Computed values

Compound; Space group; Method; E_form [eV/atom]; experiment
HgAsP; R3m; r2SCAN+rVV10; 0.1; -
Ba3Ir2H12; P-3m1; r²SCAN; -0.7; -
BiBr3; C2/m; r2SCAN+rVV10; -0.8; BiBr3 (P21/c): formation enthalpy = -276 kJ/mol (298 K)
La2B3Br; P-6m2; r²SCAN; -1.0; -
ordered Sr0.5Ca0.5FeAsF; P4mm; r²SCAN; -2.0; -
Rb2Zn(H2P2O7)2·2H2O; P-1; r²SCAN; -1.9; -
Cs2LiAl3F12; R-3m; r²SCAN; -3.7; -
alpha-Li3BN2; -; r²SCAN; -1.0; formation enthalpy = -534.5 kJ/mol (high-temperature oxide melt drop solution calorimetry)
Cr(BF4)2; C2/c; r2SCAN+U; -3.0; -
AgIr(SO4)2; C2/m; r²SCAN; -1.1; -
Rb2AgIrCl6; Fm-3m; r2SCAN+rVV10; -1.4; -
NbVO4; P2_1/c; r2SCAN+U; -2.8; -